Simulation summary

formula  space group  case  lab value  theory  remark  result
melonite (NiTe₂)  -  (112̄0) surface plane, 7.7 Å thick  NiTe2 (P-3m1): work function = 4.5 eV (single crystal, (0001) face, 300 K, low-energy cutoff in two-photon photoemission)  r2SCAN  -  work function φ 4.77 eV
HgSiN₂  R3m, #160  neutral H at an interstitial site, periodic cell with 28 atoms  -  PBEsol  doubtful: a reported test of magnetic order or of stability may not show what is said of it  maximum host-atom displacement 1.544 angstrom
(0 0 1)-oriented tetragonal gamma-LiAlO₂ surface  -  4.7 Å thick  -  PBE  -  computed minimum direct band gap 3.533 eV
ZrMoS₄  Pmma, #51  Br atom occupying a S lattice site (next to 2 Mo and 1 Zr), with 12.5% bromine  -  vdW-DF-cx  -  electronic density of states near the Fermi level (within about 0.4 eV) 0.480 states/eV per atom
ZrTiNbN₃  I4mm, #107  -  -  PBEsol  -  unit-cell parameter a 3.109 angstrom; cell length c 13.16 angstrom
CdIn₂O₄  I4₁/amd, #141  Al atom occupying an In lattice site, site fraction 1/8  -  PBE  -  unit-cell parameter a 6.524 angstrom; cell length c 9.213 angstrom; average distance from the dopant site to its 6 nearest neighbors 1.991 angstrom; lattice volume change on a per-atom basis -3.474 %
(101̄0)-oriented wurtzite BeO surface  -  9.3 Å thick  -  LDA  -  ionization potential 7.14 eV
TaGa3  -  (100) film, about 10 Å thick, with Cd for the outermost Ga  -  optB86b-vdW  -  electronic density of states near the Fermi level (within about 0.2 eV) 0.615 states/eV per atom